Relaxed structures from a DFT study of interstitial F in Sb2S3 (Pnma)

They can include metastable forms and reference structures, such as a clean host or a free molecule. Learned potentials proposed many of the starting structures, and made any amorphous part.

A periodic cell (1 F, 36 S and 24 Sb atoms, charge -1), relaxed in r2SCAN+rVV10 with forces of up to 0.25 eV/Å left:
61
Lattice="0 0 -11.2231 0 -11.4668 0 -11.522 0 0" pbc="T T T"
Sb -9.593 -6.888 -10.469
Sb -5.748 -6.93 -10.457
Sb -1.909 -6.928 -10.461
S -6.115 -1.391 -10.18
S -1.585 -1.358 -10.165
S -9.618 -1.452 -10.101
S -9.597 -9.16 -9.469
S -5.784 -9.175 -9.455
S -1.885 -9.174 -9.453
Sb -3.841 -2.356 -9.46
Sb -11.466 -2.578 -8.825
Sb -7.765 -2.59 -8.836
S -7.675 -6.253 -8.701
S -3.831 -6.261 -8.711
S -11.511 -6.245 -8.7
S -3.857 -0.531 -7.47
S -11.487 -0.57 -7.273
S -7.737 -0.576 -7.288
Sb -11.493 -8.271 -7.195
Sb -7.664 -8.278 -7.194
Sb -3.817 -8.299 -7.216
S -5.731 -3.491 -6.602
S -1.954 -3.487 -6.603
S -9.605 -3.457 -6.473
S -9.574 -7.169 -5.914
S -5.73 -7.196 -5.93
S -1.903 -7.193 -5.93
Sb -5.734 -1.207 -5.7
Sb -1.984 -1.205 -5.698
Sb -9.611 -1.203 -5.471
Sb -7.649 -4.572 -4.839
Sb -3.836 -4.567 -4.831
Sb -0.018 -4.571 -4.836
S -7.692 -10.024 -4.545
S -3.858 -10.008 -4.545
S -0.028 -10.023 -4.547
S -7.633 -2.317 -3.822
S -3.845 -2.329 -3.8
S -0.059 -2.317 -3.815
Sb -9.62 -8.939 -3.28
Sb -5.774 -8.892 -3.307
Sb -1.937 -8.892 -3.304
S -9.597 -5.222 -3.085
S -5.762 -5.237 -3.074
S -1.915 -5.234 -3.073
S -9.601 -10.96 -1.77
S -5.769 -10.937 -1.79
S -1.913 -10.935 -1.789
Sb -5.749 -3.212 -1.565
Sb -1.912 -3.207 -1.574
Sb -9.593 -3.251 -1.53
S -11.511 -7.999 -1.013
S -7.689 -8 -1.012
S -3.837 -8.036 -1.016
S -3.827 -4.417 -0.348
S -11.503 -4.342 -0.283
S -7.686 -4.347 -0.274
F -3.852 -1.498 -0.286
Sb -3.846 -10.369 -0.124
Sb -7.681 -10.264 -0.004
Sb -0.006 -10.262 -0.002

A periodic cell (1 F, 72 S and 48 Sb atoms, charge +1), relaxed in r2SCAN+rVV10:
121
Lattice="0 11.4668 -11.2231 0 -11.4668 -11.2231 -11.522 0 -11.2231" pbc="T T T"
S -11.489 -0.561 -29.743
Sb -11.511 3.184 -29.602
Sb -9.644 -1.193 -28.022
Sb -11.483 -4.604 -27.202
S -11.515 1.441 -26.985
S -7.678 1.44 -26.992
S -11.482 -2.348 -26.162
S -7.68 -2.375 -26.09
Sb -9.598 2.532 -25.719
S -9.624 6.271 -25.597
S -9.613 -5.25 -25.389
Sb -9.399 -3.096 -24.227
S -9.577 0.506 -24.19
S -5.76 0.506 -24.19
Sb -5.648 -3.208 -23.893
S -11.516 -8.023 -23.463
S -7.673 3.481 -23.457
S -7.564 -4.3 -22.758
S -7.745 7.177 -22.769
S -11.491 7.146 -22.744
Sb -11.517 -10.29 -22.486
Sb -7.673 1.207 -22.489
Sb -3.833 1.19 -22.437
F -8.226 -1.419 -21.99
Sb -9.585 -6.903 -21.695
Sb -9.604 4.574 -21.68
Sb -5.75 4.574 -21.676
S -9.63 10.052 -21.385
S -5.473 -1.519 -21.328
S -1.829 -1.456 -21.327
S -9.591 -9.163 -20.713
S -9.632 2.32 -20.682
S -5.729 2.321 -20.671
S -1.907 2.289 -20.697
S -10.414 -1.133 -20.447
Sb -7.595 -2.425 -20.349
Sb -7.763 8.9 -20.165
Sb -11.473 8.901 -20.099
Sb -3.671 -2.656 -20.046
S -11.505 -6.289 -19.934
S -3.837 -6.277 -19.909
S -7.676 -6.244 -19.93
S -7.684 5.225 -19.936
S -3.818 5.233 -19.933
S -7.622 -0.476 -18.678
S -11.277 -0.369 -18.743
S -3.744 -0.582 -18.553
S -7.758 10.923 -18.597
Sb -7.668 -8.27 -18.417
Sb -11.51 3.221 -18.415
Sb -7.677 3.211 -18.404
Sb -3.833 3.209 -18.426
S -5.757 -3.458 -17.886
S -9.609 -3.444 -17.834
S -1.839 -3.476 -17.707
S -9.577 7.976 -17.689
S -5.87 7.992 -17.714
S -9.593 -7.182 -17.128
S -5.748 -7.201 -17.134
S -1.927 -7.184 -17.114
S -9.593 4.305 -17.128
S -5.755 4.307 -17.145
S -1.909 4.294 -17.133
Sb -9.558 -1.153 -16.901
Sb -5.766 -1.186 -16.919
Sb -5.821 10.342 -16.946
Sb -1.927 -1.195 -16.774
Sb -11.49 -4.544 -16.177
Sb -7.727 -4.562 -16.139
Sb -3.868 -4.603 -16.051
Sb -7.591 6.866 -15.994
Sb -3.77 6.851 -16.034
S -3.837 -10.071 -15.774
S -11.512 1.401 -15.804
S -7.669 1.434 -15.796
S -3.841 1.445 -15.796
S -7.662 -2.323 -15.095
S -3.876 -2.324 -15.067
S -3.794 9.207 -15.118
Sb -5.759 -8.954 -14.512
Sb -1.911 -8.963 -14.535
Sb -9.604 2.517 -14.548
Sb -5.757 2.542 -14.535
Sb -1.93 2.537 -14.512
S -5.791 -5.239 -14.334
S -5.642 6.268 -14.252
S -1.889 6.253 -14.323
S -1.953 -5.228 -14.247
S -1.914 -10.966 -12.984
S -9.594 0.514 -13.002
S -5.763 0.521 -13.005
S -1.938 0.509 -13.001
Sb -5.84 -3.209 -12.864
Sb -2.059 -3.156 -12.865
Sb -9.619 -3.202 -12.838
Sb -1.873 8.234 -12.758
S -0.004 3.475 -12.25
S -3.833 -8.023 -12.221
S -3.841 3.442 -12.228
S -7.674 3.456 -12.226
S -3.934 -4.275 -11.524
S -0.086 -4.17 -11.496
S -3.724 7.113 -11.449
Sb -3.862 1.173 -11.277
Sb -7.69 1.194 -11.241
Sb -0.02 1.23 -11.24
Sb -1.925 -6.925 -10.485
Sb -5.762 4.55 -10.454
Sb -1.929 4.556 -10.435
S -5.906 -1.419 -10.193
S -2.182 -1.454 -10.108
S -5.766 2.285 -9.47
S -1.917 2.284 -9.464
Sb -0.467 -3.071 -9.277
Sb -4.066 -2.596 -8.964
S -0.011 5.245 -8.697
S -3.996 -0.573 -7.373
Sb -3.822 3.171 -7.168
S -1.99 -3.478 -6.586
Sb -2.05 -1.293 -5.485
S -0.026 -2.27 -3.941

A periodic cell (72 S and 48 Sb atoms), relaxed in r2SCAN+rVV10:
120
Lattice="0 11.4668 -11.2231 0 -11.4668 -11.2231 -11.522 0 -11.2231" pbc="T T T"
Sb -9.617 -1.173 -28.068
Sb -11.517 -4.565 -27.295
S -7.692 1.438 -27.012
S -7.698 -2.301 -26.314
Sb -9.618 2.532 -25.745
S -9.61 -5.223 -25.549
S -9.616 6.256 -25.542
S -9.609 0.511 -24.225
S -5.769 0.517 -24.219
Sb -9.612 -3.188 -24.047
Sb -5.777 -3.19 -24.021
S -7.693 3.431 -23.45
S -7.688 -4.286 -22.77
S -7.697 7.187 -22.755
Sb -7.694 1.162 -22.472
Sb -3.855 1.17 -22.458
Sb -9.611 -6.905 -21.688
Sb -9.612 4.551 -21.69
Sb -5.766 4.558 -21.688
S -9.606 -1.441 -21.394
S -5.769 -1.442 -21.393
S -1.936 -1.45 -21.393
S -9.612 10.03 -21.394
S -9.611 -9.172 -20.702
S -9.612 2.285 -20.708
S -5.775 2.29 -20.708
S -1.935 2.292 -20.702
Sb -11.52 -2.543 -20.128
Sb -7.685 -2.537 -20.128
Sb -3.848 -2.54 -20.118
Sb -7.68 8.939 -20.136
S -7.691 -6.256 -19.938
S -3.849 -6.261 -19.942
S -7.696 5.203 -19.94
S -3.857 5.212 -19.936
S -7.691 -0.514 -18.608
S -3.86 -0.512 -18.609
S -0.02 -0.516 -18.61
S -7.691 10.955 -18.608
Sb -7.693 -8.279 -18.416
Sb -7.687 3.187 -18.41
Sb -3.849 3.189 -18.417
Sb -0.009 3.19 -18.42
S -9.615 -3.437 -17.841
S -5.778 -3.441 -17.838
S -1.942 -3.434 -17.846
S -9.614 8.03 -17.838
S -5.771 8.031 -17.839
S -9.614 -7.182 -17.151
S -5.772 -7.178 -17.153
S -1.932 4.282 -17.152
S -1.93 -7.185 -17.149
S -9.612 4.283 -17.147
S -5.772 4.286 -17.146
Sb -9.635 -1.166 -16.872
Sb -1.947 -1.165 -16.872
Sb -5.769 10.307 -16.869
Sb -5.792 -1.18 -16.844
Sb -7.686 -4.564 -16.069
Sb -3.839 -4.562 -16.072
Sb -7.685 6.908 -16.094
Sb -3.857 6.909 -16.078
S -3.851 -10.029 -15.78
S -7.695 1.437 -15.778
S -3.858 1.436 -15.781
S -0.015 1.436 -15.785
S -7.688 -2.301 -15.081
S -3.859 -2.296 -15.091
S -0.007 -2.298 -15.089
S -3.853 9.179 -15.104
Sb -5.778 -8.931 -14.522
Sb -1.935 -8.932 -14.516
Sb -9.616 2.534 -14.515
Sb -5.776 2.534 -14.515
Sb -1.937 2.531 -14.521
S -5.774 -5.223 -14.321
S -1.932 -5.215 -14.325
S -5.762 6.255 -14.328
S -1.933 6.257 -14.326
S -1.93 -10.951 -12.99
S -9.613 0.516 -12.99
S -5.778 0.513 -12.995
S -1.932 0.514 -12.996
Sb -9.618 -3.189 -12.792
Sb -5.772 -3.193 -12.812
Sb -1.931 -3.197 -12.795
Sb -1.944 8.276 -12.797
S -3.855 -8.034 -12.225
S -0.013 -8.032 -12.22
S -7.693 3.435 -12.224
S -3.853 3.432 -12.228
S -0.011 3.424 -12.232
S -3.848 -4.289 -11.533
S -0.01 -4.288 -11.543
S -3.857 7.172 -11.537
S -0.022 7.18 -11.536
Sb -3.853 1.163 -11.251
Sb -0.012 -10.3 -11.24
Sb -7.692 1.168 -11.238
Sb -0.007 1.168 -11.24
Sb -1.934 -6.909 -10.468
Sb -5.773 4.557 -10.469
Sb -1.926 4.554 -10.468
S -5.765 -1.433 -10.173
S -1.928 -1.437 -10.161
S -5.771 2.292 -9.482
S -1.931 2.284 -9.49
Sb -3.838 -2.536 -8.906
Sb -0.008 8.931 -8.906
S -0.016 -6.257 -8.718
S -0.011 5.209 -8.716
S -3.853 -0.512 -7.387
S -0.006 -0.516 -7.386
Sb -3.851 3.19 -7.194
Sb -0.008 3.189 -7.193
S -1.93 -3.424 -6.625
Sb -1.939 -1.167 -5.62
Sb -0.013 -4.559 -4.846
S -0.012 1.438 -4.553
S -0.015 -2.289 -3.87

A periodic cell (1 F, 72 S and 48 Sb atoms, charge +1), relaxed in r2SCAN+rVV10:
121
Lattice="0 11.4668 -11.2231 0 -11.4668 -11.2231 -11.522 0 -11.2231" pbc="T T T"
S -11.517 -0.49 -29.99
Sb -11.499 3.213 -29.614
Sb -9.487 -1.141 -28.161
S -11.501 1.427 -27.029
S -7.662 1.424 -27.017
S -11.47 -2.249 -26.458
S -7.768 -2.265 -26.439
Sb -9.589 2.515 -25.748
S -9.651 -5.2 -25.546
S -9.513 6.206 -25.495
S -9.579 0.498 -24.223
S -5.718 0.498 -24.226
Sb -9.662 -3.171 -23.989
Sb -5.959 -3.149 -23.973
S -7.631 3.408 -23.482
S -11.49 -8.039 -23.448
S -7.796 -4.314 -22.738
Sb -11.487 -10.295 -22.46
Sb -11.513 1.155 -22.478
Sb -7.65 1.153 -22.48
Sb -3.824 1.186 -22.453
F -10.124 7.16 -22.174
Sb -9.589 -6.925 -21.694
Sb -9.576 4.522 -21.668
Sb -5.736 4.542 -21.727
S -1.974 -1.574 -21.441
S -5.815 -1.461 -21.413
S -9.63 -1.446 -21.386
S -9.461 10.032 -21.389
S -9.577 -9.188 -20.71
S -9.573 2.247 -20.701
S -5.729 2.291 -20.715
S -1.892 2.29 -20.697
Sb -7.537 8.936 -20.269
Sb -3.942 -2.583 -20.069
Sb -11.501 -2.542 -20.098
Sb -7.721 -2.526 -20.076
S -11.488 5.221 -19.964
S -7.666 5.226 -19.97
S -3.816 5.233 -19.953
S -7.666 -6.259 -19.932
S -3.837 -6.253 -19.932
S -11.498 -6.25 -19.935
Sb -11.281 8.827 -19.933
S -3.845 -0.514 -18.685
S -7.538 10.921 -18.677
S -11.517 -0.543 -18.566
S -7.678 -0.497 -18.6
Sb -7.655 -8.279 -18.401
Sb -11.49 3.19 -18.437
Sb -7.655 3.215 -18.431
Sb -3.808 3.23 -18.405
S -9.577 8.098 -18.055
S -1.855 -3.4 -17.979
S -5.763 -3.415 -17.861
S -9.544 -3.414 -17.849
S -5.687 7.988 -17.81
S -1.89 -7.183 -17.17
S -9.577 4.287 -17.166
S -5.738 4.333 -17.163
S -9.568 -7.172 -17.141
S -5.743 -7.18 -17.142
S -1.889 4.325 -17.132
Sb -1.855 -1.14 -16.953
Sb -5.76 -1.134 -16.874
Sb -5.661 10.347 -16.9
Sb -9.615 -1.179 -16.797
Sb -3.813 -4.548 -16.159
Sb -3.937 7.026 -16.235
Sb -0.017 -4.548 -16.122
Sb -11.442 -4.587 -16.049
Sb -7.639 -4.551 -16.032
Sb -7.72 6.845 -15.977
S -3.814 -10.029 -15.8
S -11.499 1.441 -15.803
S -3.831 1.445 -15.821
S -7.651 1.455 -15.805
S -3.735 -2.268 -15.218
S -11.499 -2.298 -15.112
S -7.647 -2.281 -15.053
S -3.879 9.206 -15.13
Sb -1.898 -8.916 -14.555
Sb -5.746 -8.945 -14.515
Sb -9.574 2.526 -14.521
Sb -1.897 2.516 -14.517
Sb -5.731 2.554 -14.548
S -5.639 -5.163 -14.38
S -1.863 -5.177 -14.403
S -5.882 6.3 -14.342
S -1.637 6.098 -14.209
S -1.883 -10.912 -12.999
S -9.577 0.507 -13.003
S -5.742 0.537 -13.029
S -1.911 0.486 -13.016
Sb -5.58 -3.089 -12.889
Sb -1.857 -3.165 -12.829
Sb -9.493 -3.324 -12.605
S -0.773 6.852 -12.501
Sb -2.355 8.789 -12.438
S -3.824 3.443 -12.25
S -0.01 3.407 -12.257
S -3.812 -8.026 -12.238
S -7.668 3.448 -12.236
S -3.732 -4.28 -11.605
S -7.376 -4.224 -11.608
S -4.07 7.176 -11.609
S -0.007 -4.316 -11.544
Sb -7.665 1.181 -11.256
Sb -3.839 1.168 -11.283
Sb -1.896 -6.909 -10.451
Sb -1.924 4.5 -10.463
Sb -5.764 4.551 -10.44
S -5.624 -1.383 -10.266
S -1.86 -1.422 -10.189
S -1.903 2.249 -9.465
S -5.738 2.284 -9.485
Sb -3.764 -2.502 -8.954
S -3.787 -0.52 -7.392
Sb -3.825 3.187 -7.195
S -1.924 -3.467 -6.568
Sb -1.853 -1.196 -5.548

A periodic cell (72 S and 48 Sb atoms), relaxed in r2SCAN+rVV10:
120
Lattice="0 11.4668 -11.2231 0 -11.4668 -11.2231 -11.522 0 -11.2231" pbc="T T T"
Sb -9.583 -1.17 -28.075
S -7.693 1.444 -27.008
S -7.701 -2.282 -26.322
Sb -9.613 2.54 -25.741
S -9.618 -5.208 -25.55
S -9.604 6.25 -25.544
S -9.607 0.524 -24.215
S -5.774 0.522 -24.214
Sb -9.613 -3.191 -24.011
Sb -5.776 -3.196 -24.019
S -7.689 3.44 -23.448
S -7.699 -4.296 -22.755
S -7.68 7.178 -22.765
Sb -7.689 1.175 -22.462
Sb -3.848 1.172 -22.459
Sb -9.607 -6.911 -21.692
Sb -9.607 4.567 -21.683
Sb -5.769 4.561 -21.695
S -9.618 -1.452 -21.393
S -5.774 -1.45 -21.403
S -1.927 -1.446 -21.401
S -9.598 10.022 -21.389
S -9.606 -9.176 -20.706
S -9.609 2.302 -20.698
S -5.765 2.298 -20.706
S -1.926 2.293 -20.711
Sb -7.691 -2.538 -20.102
Sb -3.846 -2.525 -20.136
Sb -7.681 8.925 -20.14
S -7.69 -6.251 -19.938
S -3.851 -6.248 -19.94
S -7.687 5.22 -19.939
S -3.845 5.216 -19.942
S -7.69 -0.501 -18.613
S -3.85 -0.504 -18.617
S -0.008 -0.501 -18.618
S -7.67 10.946 -18.612
Sb -7.683 -8.273 -18.414
Sb -7.686 3.203 -18.412
Sb -3.844 3.2 -18.411
Sb 0 3.195 -18.413
S -9.608 -3.427 -17.856
S -5.771 -3.424 -17.85
S -1.924 -3.422 -17.85
S -9.609 8.044 -17.862
S -5.753 8.028 -17.826
S -9.605 -7.172 -17.152
S -5.767 -7.172 -17.152
S -1.93 -7.171 -17.15
S -9.607 4.299 -17.152
S -5.764 4.301 -17.153
S -1.92 4.298 -17.153
Sb -9.601 -1.169 -16.86
Sb -5.752 -1.158 -16.868
Sb -1.896 -1.153 -16.867
Sb -5.752 10.301 -16.857
Sb -7.709 -4.552 -16.083
Sb -3.856 -4.552 -16.079
Sb -0.011 -4.542 -16.107
Sb -3.876 6.918 -16.113
Sb -7.701 6.9 -16.043
S -3.85 -10.022 -15.779
S -7.689 1.45 -15.786
S -0.007 1.447 -15.785
S -3.85 1.454 -15.783
S -7.694 -2.287 -15.099
S -3.856 -2.288 -15.096
S -0.006 -2.28 -15.113
S -3.852 9.168 -15.086
Sb -5.772 -8.926 -14.515
Sb -1.928 -8.927 -14.515
Sb -9.614 2.544 -14.518
Sb -5.773 2.55 -14.519
Sb -1.929 2.546 -14.518
S -5.769 -5.211 -14.337
S -1.924 -5.205 -14.344
S -5.794 6.251 -14.325
S -1.923 6.252 -14.326
S -1.925 -10.947 -12.994
S -9.605 0.521 -12.998
S -5.769 0.528 -12.998
S -1.925 0.527 -12.996
Sb -9.605 -3.194 -12.794
Sb -5.765 -3.19 -12.823
Sb -1.932 -3.193 -12.816
Sb -1.93 8.272 -12.802
S -3.853 -8.031 -12.23
S -0.003 -8.03 -12.229
S -7.69 3.443 -12.229
S -3.845 3.444 -12.231
S -0.01 3.445 -12.226
S -3.847 -4.284 -11.552
S -3.859 7.169 -11.556
S -0.015 -4.297 -11.546
S -0.004 7.178 -11.535
Sb -3.854 1.175 -11.252
Sb -0.011 -10.295 -11.244
Sb -7.696 1.18 -11.239
Sb -0.007 1.179 -11.24
Sb -1.925 -6.906 -10.467
Sb -5.766 4.566 -10.459
Sb -1.925 4.562 -10.472
S -5.764 -1.431 -10.18
S -1.932 -1.431 -10.179
S -5.769 2.298 -9.484
S -1.924 2.304 -9.485
Sb -3.848 -2.528 -8.916
Sb -0.012 -2.536 -8.91
Sb -0.002 8.926 -8.892
S -0.007 -6.253 -8.719
S -0.007 5.222 -8.713
S -3.849 -0.515 -7.38
S -0.018 -0.52 -7.383
Sb -3.844 3.199 -7.195
Sb -0.006 3.2 -7.195
S -1.938 -3.442 -6.598
Sb -1.92 -1.173 -5.619
Sb -0.039 -4.577 -4.82
S -0.009 1.444 -4.562
S -0.007 -2.293 -3.873

A periodic cell (1 F, 36 S and 24 Sb atoms, charge +3), relaxed in r2SCAN+rVV10 with forces of up to 0.12 eV/Å left:
61
Lattice="0 0 -11.2231 0 -11.4668 0 -11.522 0 0" pbc="T T T"
Sb -11.425 -10.356 -11.211
Sb -9.448 -6.96 -10.627
Sb -1.859 -6.977 -10.605
Sb -5.668 -6.963 -10.378
S -1.93 -1.593 -10.213
S -9.587 -1.479 -10.226
S -5.806 -1.641 -10.112
S -5.711 -9.291 -9.556
S -9.516 -9.198 -9.541
S -1.801 -9.185 -9.492
Sb -11.493 -2.923 -9.449
S -11.411 -5.97 -8.964
Sb -7.748 -2.736 -8.995
Sb -3.814 -2.754 -8.881
S -7.583 -6.364 -8.743
S -3.774 -6.354 -8.738
Sb -11.338 -7.98 -7.524
S -3.782 -0.715 -7.407
S -7.689 -0.737 -7.331
Sb -7.57 -8.393 -7.169
Sb -3.686 -8.392 -7.176
S -11.48 -0.718 -7.174
S -1.916 -3.737 -6.608
S -5.684 -3.625 -6.619
S -0.555 -10.403 -6.309
F -9.593 -3.049 -6.258
S -1.761 -7.324 -5.951
S -9.467 -7.277 -5.938
S -5.645 -7.301 -5.928
Sb -5.717 -1.293 -5.752
Sb -1.999 -1.516 -5.543
Sb -9.425 -1.243 -5.415
Sb -3.822 -4.761 -5.029
Sb -7.626 -4.753 -4.759
Sb -11.48 -4.763 -4.735
S -3.785 -10.159 -4.584
S -7.608 -10.137 -4.574
S -11.484 -10.447 -4.329
S -3.826 -2.555 -3.852
S -7.648 -2.417 -3.878
S -11.444 -2.469 -3.824
Sb -5.675 -9.068 -3.338
Sb -1.998 -9.064 -3.155
Sb -9.394 -8.988 -3.199
S -1.777 -5.364 -3.108
S -5.839 -5.346 -3.126
S -9.54 -5.332 -2.999
S -9.569 -11.055 -1.816
S -5.664 -11.086 -1.761
Sb -1.986 -3.217 -1.758
S -1.867 -11.1 -1.727
Sb -9.48 -3.184 -1.672
Sb -5.737 -3.314 -1.536
S -7.629 -8.171 -1.153
S -3.724 -8.192 -1.092
S -11.453 -8.111 -1.056
S -3.803 -4.45 -0.445
S -11.461 -4.273 -0.393
S -7.652 -4.369 -0.267
Sb -7.571 -10.396 -0.044
Sb -3.766 -10.431 -0.021

A periodic cell (1 F, 72 S and 48 Sb atoms, charge +5), relaxed in r2SCAN+rVV10:
121
Lattice="0 11.4668 -11.2231 0 -11.4668 -11.2231 -11.522 0 -11.2231" pbc="T T T"
S -11.477 -0.53 -29.829
Sb -11.462 3.16 -29.607
F -9.591 -2.861 -28.802
Sb -9.631 -1.002 -28.062
S -7.684 1.441 -27.002
S -11.473 1.458 -27.018
S -11.481 -2.224 -26.335
S -7.728 -2.191 -26.287
Sb -9.572 2.624 -25.81
S -9.587 6.265 -25.563
S -9.547 -5.214 -25.543
S -5.749 0.545 -24.248
S -9.591 0.551 -24.227
Sb -9.593 -3.162 -23.977
Sb -5.754 -3.112 -23.876
S -11.489 -8.065 -23.535
S -11.493 3.479 -23.396
S -7.665 3.452 -23.42
S -11.502 -4.325 -22.783
S -11.499 7.163 -22.755
S -7.68 7.162 -22.752
S -7.679 -4.271 -22.713
Sb -3.803 1.107 -22.58
Sb -11.478 1.12 -22.504
Sb -7.709 1.151 -22.521
Sb -9.697 4.452 -21.846
Sb -9.546 -6.922 -21.747
Sb -5.52 4.499 -21.722
S -9.592 10.078 -21.463
S -5.719 -1.485 -21.441
S -1.841 -1.494 -21.376
S -9.618 -1.436 -21.42
S -9.589 -9.218 -20.788
S -9.594 2.275 -20.684
S -1.834 2.29 -20.727
S -5.81 2.353 -20.498
Sb -7.681 -2.525 -20.16
Sb -11.461 8.932 -20.172
Sb -7.721 8.949 -20.198
Sb -3.795 -2.565 -20.069
S -7.701 -6.277 -19.955
S -11.425 -6.264 -19.917
S -3.927 -6.273 -19.935
S -3.707 5.198 -19.922
S -7.754 5.26 -19.565
S -7.651 -0.495 -18.631
S -3.83 -0.515 -18.635
S -7.711 10.932 -18.606
Sb -7.69 -8.293 -18.42
Sb -7.432 2.805 -18.403
Sb -3.689 3.117 -18.442
S -9.132 5.779 -18.192
S -9.607 -3.392 -17.885
S -5.742 -3.427 -17.875
S -1.914 -3.429 -17.868
S -5.808 7.989 -17.796
S -2 -7.287 -17.239
S -5.675 4.136 -17.187
S -9.57 -7.176 -17.122
S -5.818 -7.171 -17.148
S -9.644 4.152 -17.148
S -1.839 4.284 -17.139
Sb -9.625 -1.151 -16.862
Sb -1.942 -1.163 -16.863
Sb -5.771 10.302 -16.878
Sb -5.768 -1.162 -16.846
Sb -3.883 -4.521 -16.199
Sb -7.688 -4.551 -16.082
Sb -11.474 -4.548 -16.093
Sb -3.763 6.937 -16.131
Sb -0.044 -4.5 -15.993
S -3.893 -10.039 -15.864
Sb -7.564 7.014 -15.877
S -3.761 1.421 -15.816
S -7.629 1.476 -15.812
S -11.516 -2.268 -15.126
S -7.683 -2.264 -15.133
S -3.825 -2.299 -15.132
S -3.836 9.169 -15.1
Sb -1.944 -8.855 -14.716
Sb -5.771 -8.895 -14.593
Sb -5.715 2.565 -14.611
Sb -1.896 2.573 -14.604
S -5.774 -5.212 -14.382
S -1.834 -5.219 -14.406
S -1.881 6.249 -14.357
Sb -9.628 2.529 -14.289
S -5.808 6.261 -14.321
S -5.708 0.509 -13.062
S -2.017 -10.88 -13.037
S -9.589 0.449 -13.01
S -1.861 0.559 -13.019
Sb -9.587 -3.193 -12.781
Sb -5.775 -3.224 -12.829
Sb -1.919 -3.207 -12.762
Sb -1.902 8.255 -12.841
S -7.683 3.391 -12.295
S -3.803 3.441 -12.199
S -3.901 -7.965 -12.126
S -3.839 -4.372 -11.596
S -3.841 7.127 -11.591
Sb -3.897 1.111 -11.376
Sb -0.002 -10.294 -11.219
Sb -7.68 1.15 -11.218
Sb -5.79 4.552 -10.46
Sb -2.071 4.586 -10.465
Sb -1.771 -6.864 -10.374
S -5.81 -1.488 -10.18
S -1.969 -1.514 -10.212
S -5.793 2.259 -9.535
S -1.918 2.331 -9.382
Sb -3.857 -2.577 -8.893
Sb -0.001 -2.534 -8.896
S -0.053 5.223 -8.748
Sb -0.226 3.087 -7.523
S -3.88 -0.553 -7.407
S -0.05 -0.506 -7.405
Sb -3.961 3.115 -7.186
S -1.948 -3.439 -6.628
Sb -1.942 -1.166 -5.614
S -0.007 1.514 -4.553

A periodic cell (1 F, 72 S and 48 Sb atoms, charge +5), relaxed in r2SCAN+rVV10:
121
Lattice="0 11.4668 -11.2231 0 -11.4668 -11.2231 -11.522 0 -11.2231" pbc="T T T"
S -11.486 -0.657 -29.915
Sb -11.5 3.216 -29.688
Sb -9.663 -1.469 -28.36
F -9.919 0.286 -27.503
Sb -11.505 -4.666 -27.299
S -7.43 1.515 -26.875
S -11.503 -2.172 -26.68
S -7.954 -2.156 -26.558
S -9.644 -5.119 -25.567
Sb -9.342 2.408 -25.49
S -9.549 6.239 -25.52
S -5.604 0.591 -24.165
S -9.613 0.371 -24.146
Sb -5.83 -3.123 -23.988
Sb -9.638 -3.155 -23.861
S -7.788 3.346 -23.682
S -11.51 3.421 -23.366
S -11.505 -7.969 -23.326
S -11.505 -4.342 -22.67
S -7.731 -4.287 -22.73
Sb -7.597 1.146 -22.442
Sb -3.803 1.189 -22.424
Sb -11.48 1.14 -22.339
Sb -9.612 -6.863 -21.565
Sb -9.565 4.6 -21.569
Sb -5.702 4.649 -21.534
S -9.591 10.015 -21.452
S -9.604 -1.47 -21.363
S -1.914 -1.473 -21.425
S -5.786 -1.397 -21.361
S -9.459 -9.173 -20.72
S -9.521 2.289 -20.714
S -5.824 2.312 -20.749
S -1.849 2.383 -20.554
Sb -11.51 8.705 -20.438
Sb -7.679 8.857 -20.262
Sb -3.848 -2.636 -20.247
Sb -7.672 -2.531 -20.079
Sb -11.511 -2.545 -20.036
S -11.364 -6.204 -19.876
S -3.83 -6.235 -19.851
S -11.484 5.176 -19.912
S -3.903 5.273 -19.888
S -7.603 -6.254 -19.792
S -7.676 5.239 -19.85
S -3.771 -0.59 -18.648
S -11.516 -0.515 -18.569
S -7.704 -0.492 -18.577
S -7.835 10.912 -18.575
Sb -3.808 3.23 -18.352
Sb -11.493 3.096 -18.332
Sb -7.64 3.187 -18.298
Sb -7.638 -8.306 -18.201
S -1.912 -3.666 -18.088
S -9.607 7.745 -18.069
S -9.587 -3.44 -17.776
S -5.743 -3.407 -17.815
S -5.774 8.039 -17.827
S -1.877 -7.172 -17.162
Sb -1.886 -1.429 -17.154
S -1.86 4.362 -17.23
S -9.538 -7.233 -17.05
S -9.62 4.288 -17.125
S -5.753 4.316 -17.077
S -5.682 -7.134 -17.039
Sb -5.742 -1.13 -16.87
Sb -9.581 -1.159 -16.819
Sb -5.799 10.307 -16.841
S -1.686 1.003 -16.502
Sb -7.724 6.907 -16.159
Sb -7.646 -4.531 -16.071
Sb -3.79 -4.519 -16.12
Sb -3.903 6.92 -16.08
Sb -11.52 -4.593 -16.032
S -3.755 -10.013 -15.782
S -3.542 1.52 -15.826
S -7.782 1.521 -15.702
S -3.583 -2.121 -15.312
S -7.633 -2.262 -15.056
S -3.893 9.187 -15.069
S -11.516 -2.339 -15.004
Sb -1.891 -8.905 -14.524
Sb -5.587 -8.806 -14.483
Sb -9.713 2.58 -14.5
S -5.63 -5.084 -14.329
S -1.856 -5.101 -14.329
S -1.965 6.238 -14.302
S -5.879 6.362 -14.341
Sb -6.023 2.585 -14.224
Sb -1.968 2.705 -14.024
S -5.714 0.452 -13.01
S -9.685 0.551 -12.975
S -1.883 -10.898 -12.949
Sb -9.569 -3.14 -12.921
S -1.833 0.51 -12.939
Sb -1.956 8.318 -12.901
Sb -5.69 -3.111 -12.771
Sb -1.857 -3.145 -12.634
S -7.618 3.381 -12.425
S -3.751 3.387 -12.329
S -3.735 -7.961 -12.097
S -7.572 -4.199 -11.555
S -3.939 7.243 -11.577
S 0 7.223 -11.59
S -3.767 -4.256 -11.498
Sb -7.713 1.151 -11.251
Sb 0 -10.283 -11.193
Sb -3.852 1.13 -11.19
Sb -1.905 -6.914 -10.496
Sb -1.834 4.559 -10.401
Sb -5.751 4.68 -10.211
S -1.898 -1.467 -10.142
S -5.749 -1.367 -10.105
S -5.722 2.289 -9.582
S -1.936 2.284 -9.46
Sb -3.835 -2.523 -8.845
S -3.821 -0.495 -7.351
Sb -3.819 3.164 -7.087
S -1.92 -3.444 -6.571
Sb -1.939 -1.166 -5.613
S -0.041 1.431 -4.597
